1. Rb2AuNiF6 in Fm-3m, no. 225: r2SCAN net magnetization 0.10 μB/atom
2. NaAgMnH6 in F-43m, no. 216: TASK net magnetization 0.33 μB/atom
3. CrCu2ZnN in P4/mmm, no. 123: PBEsol+SOC net magnetization 0.26 μB/atom
4. MnGa2S4 in P-3m1: rVV10 (remark: not the ground state) net magnetization 0.70 μB/atom
5. Hf2CoMg in F-43m, no. 216: WC net magnetization 0.15 μB/atom
6. triuranium octoxide in Cmmm, no. 65, (010)-plane biaxial strain: +2.25%: MS1 net magnetization 0.18 μB/atom
7. URhAl in P-62m, no. 189, +2.25% axial strain along [0001] at fixed cross-section: r2SCAN net magnetization 0.76 μB/atom [experimental value: URhAl (P-62m): net moment = 0.35 μB/atom (at 2 K, by magnetometry, on a single crystal)]
8. Mn2Co4AlGe in P4/mmm, no. 123, uniaxial [001] strain of -1.5%: PBEsol net magnetization 1.13 μB/atom